Computed values

FeGe [No. 221] by MACE-MPA-0 (machine-learned potential) -> atomic volume 11.7 Å^3/atom [measured: FeGe (P213): volume 12.89 Å³/atom (diffraction)]